Task: estimate the GGA-PBEsol result for A15 V3Si in Pm-3n (+3% biaxial strain in the (001) plane).
Answer: density 5.777 g/cm³, mean distance to the nearest neighbour 2.369 Å, shortest distance from Si to its first shell of neighbours 2.582 Å, longest distance from Si to its first shell of neighbours 2.660 Å and strain normal to the (001) plane -2.567 %
In the lab, unstrained V3Si (Pm-3n) shows a density of 5.67 g/cm³ (X-ray).

Task: estimate the GGA-PBE result for tetragonal LiAlO2 in I41/amd.
Answer: density 3.394 g/cm³, mean distance to the nearest neighbour 1.916 Å, lattice constant a 3.910 Å, lattice constant c 8.440 Å and mean distance from the Al site to its 6 nearest neighbours 1.944 Å
When it is measured, the density is 3.51 g/cm³ (δ) and a = 3.887, c = 8.3 Å (powder, diffraction).

Q: What does GGA-PBEsol give for ZrMg in Pm-3m?
A: The density is 4.522 g/cm³, the mean distance to the nearest neighbour is 3.020 Å, the lattice constant a is 3.488 Å and the mean distance from the Zr site to its 14 nearest neighbours is 3.221 Å.

Task: estimate the GGA-PBEsol result for monoclinic CsAlSiO4 in C2.
Answer: density 3.671 g/cm³ and mean distance to the nearest neighbour 1.847 Å

Task: estimate the GGA-PBEsol result for tetragonal PtInSn in I-4m2.
Answer: density 10.85 g/cm³ and mean distance to the nearest neighbour 2.772 Å

Q: What does GGA-PBEsol give for 3C-SiC in F-43m (+1.5% biaxial strain in the (110) plane)?
A: The density is 3.134 g/cm³, the mean distance to the nearest neighbour is 1.896 Å, the shortest distance from C to its first shell of neighbours is 1.896 Å, the longest distance from C to its first shell of neighbours is 1.911 Å and the strain normal to the (110) plane is -0.422 %.
When unstrained SiC (β, F-43m) is measured, the density is 3.2 g/cm³ (powder).

Task: estimate the PBE+D3(BJ) result for orthorhombic SbB5P6 in Amm2.
Answer: density 3.086 g/cm³, mean distance to the nearest neighbour 1.905 Å, lattice constant a 6.510 Å, lattice constant b 3.294 Å, lattice constant c 18.15 Å and mean distance from the Sb site to its 3 nearest neighbours 2.348 Å

Task: estimate the GGA-PBEsol result for hexagonal MgS in P63mc.
Answer: density 2.074 g/cm³, mean distance to the nearest neighbour 2.446 Å, lattice constant a 4.003 Å, lattice constant c 26.02 Å and mean distance from the Mg site to its 4 nearest neighbours 2.447 Å
When MgS (cubic, Fm-3m) is measured, the density is 2.68 g/cm³ (298 K).

Task: estimate the GGA-PBE result for cubic HfSiO4 in F-43m (ε_biax = -1.5% in the (001) plane).
Answer: density 3.232 g/cm³, mean distance to the nearest neighbour 1.680 Å, shortest distance from Hf to its first shell of neighbours 1.932 Å, longest distance from Hf to its first shell of neighbours 1.932 Å and strain normal to the (001) plane 2.283 %
When unstrained HfSiO4 (hafnon, zircon type, I41/amd) is measured, the density is 7 g/cm³.

Task: estimate the r²SCAN result for orthorhombic Ti2MoVSi4 in Pmmm.
Answer: density 5.254 g/cm³, mean distance to the nearest neighbour 2.518 Å, lattice constant a 3.445 Å, lattice constant b 4.391 Å, lattice constant c 7.415 Å and mean distance from the Mo site to its 12 nearest neighbours 2.747 Å

Task: estimate the GGA-PBE result for rhombohedral C2Si3 in R3m.
Answer: density 3.043 g/cm³, mean distance to the nearest neighbour 1.966 Å, lattice constant a 2.893 Å, lattice constant c 48.89 Å and mean distance from the C site to its 4 nearest neighbours 1.767 Å

Q: What does GGA-PBEsol give for tetragonal GeZr2O6 in I4/mmm?
A: The density is 6.250 g/cm³, the mean distance to the nearest neighbour is 2.149 Å, the lattice constant a is 3.528 Å, the lattice constant c is 14.99 Å and the mean distance from the Ge site to its 8 nearest neighbours is 2.128 Å.